First-principles data

HSE06 hybrid DFT gives FeVO3 (space group P2_1/c) a calculated minimum vertical gap between the valence and conduction bands of 2.02 eV.
HSE06 hybrid DFT gives PtBr2Cl2 (space group Cmmm) a calculated minimum vertical gap between the valence and conduction bands of 1.82 eV, a calculated band gap in the presence of spin-orbit coupling of 1.60 eV and a calculated lowest direct energy gap with spin–orbit effects of 1.83 eV.
HSE06 hybrid DFT predicts that KNaGe2Cl6 (space group C2/c) has a calculated minimum vertical gap between the valence and conduction bands of 4.58 eV and a calculated band gap in the presence of spin-orbit coupling of 4.57 eV.
HSE06 hybrid DFT predicts that defect chalcopyrite cadmium indium telluride (space group I-4) has a calculated minimum vertical gap between the valence and conduction bands of 1.67 eV, a calculated band gap in the presence of spin-orbit coupling of 1.36 eV and a calculated lowest direct energy gap with spin–orbit effects of 1.36 eV. In the lab, it shows a smallest direct gap of 1.25 eV (293 K, unpolarized, optical absorption) and a band gap of 1.27 eV (optical absorption).
HSE06 hybrid DFT predicts that BaFeF4 (space group Cmc21) has a calculated minimum vertical gap between the valence and conduction bands of 4.00 eV.
HSE06 hybrid DFT predicts that NdSbOSe2 (space group P4/nmm) (remark: 4f levels left out) has a calculated minimum vertical gap between the valence and conduction bands of 0.07 eV.
HSE06 hybrid DFT gives GdVF6 (space group Fm-3m) a calculated minimum vertical gap between the valence and conduction bands of 3.73 eV.
HSE06 hybrid DFT gives Bi3CmS6 (space group P2_1/m) a calculated minimum vertical gap between the valence and conduction bands of 1.99 eV.
HSE06 hybrid DFT gives KEu2Si4O10F (space group P2_1/c) a calculated minimum vertical gap between the valence and conduction bands of 2.05 eV.
HSE06 hybrid DFT predicts that HfSnSe3 (space group P2_1/m) has a calculated minimum vertical gap between the valence and conduction bands of 0.55 eV, a calculated band gap in the presence of spin-orbit coupling of 0.34 eV and a calculated lowest direct energy gap with spin–orbit effects of 0.55 eV.
HSE06 hybrid DFT predicts that BaNb4O11 (space group P6_322) has a calculated minimum vertical gap between the valence and conduction bands of 4.30 eV and a calculated band gap in the presence of spin-orbit coupling of 4.08 eV.
HSE06 hybrid DFT gives Tl5NpO6 (space group C2/m) a calculated minimum vertical gap between the valence and conduction bands of 2.10 eV, a calculated band gap in the presence of spin-orbit coupling of 1.92 eV and a calculated lowest direct energy gap with spin–orbit effects of 1.92 eV.
HSE06 hybrid DFT gives S (sulfur) (space group P2_12_12_1) a calculated minimum vertical gap between the valence and conduction bands of 2.59 eV and a calculated band gap in the presence of spin-orbit coupling of 2.54 eV. In the lab, S (native sulfur, Fddd) shows a band gap of 2.6 eV (approximate).
HSE06 hybrid DFT predicts that Ba8Ni6N7 (space group C2/c) has a calculated minimum vertical gap between the valence and conduction bands of 0.79 eV.
HSE06 hybrid DFT gives scheelite-type yttrium orthovanadate (space group I4_1/a) a calculated minimum vertical gap between the valence and conduction bands of 4.40 eV and a calculated band gap in the presence of spin-orbit coupling of 4.39 eV. When YVO4 (zircon, I41/amd) is measured, the band gap is 3.8 eV (single crystal, optical absorption and reflectance).
r²SCAN+rVV10 gives K3USn2Se6 (space group C2/m) a calculated minimum vertical gap between the valence and conduction bands of 0.80 eV and a calculated band gap in the presence of spin-orbit coupling of 0.70 eV.